Simulation summary

According to HSE06, Ge2SeS in Pmc21 has a V/N of 23.0 Å^3/atom. At the r2SCAN level, Ir2Zn2B in Immm shows a ρ of 13.08 g/cm3, a ΔE vs. competing phases of 5 meV/atom, an E_coh of 5.01 eV atom⁻¹ and a DOS at the Fermi level of 0.19 per eV per atom. At the r2SCAN level, CoPt in P63/mmc shows a V/N of 13.4 Å^3/atom. Experiment gives CoPt (P4/mmm) a volume of 13.34 Å³/atom (diffraction). According to r²SCAN+rVV10, KNbTe2 in P21/m has a ρ of 5.73 g/cm3, a ΔE vs. competing phases of 51 meV/atom, an E_coh of 3.95 eV atom⁻¹ and a DOS at the Fermi level of 0.29 per eV per atom.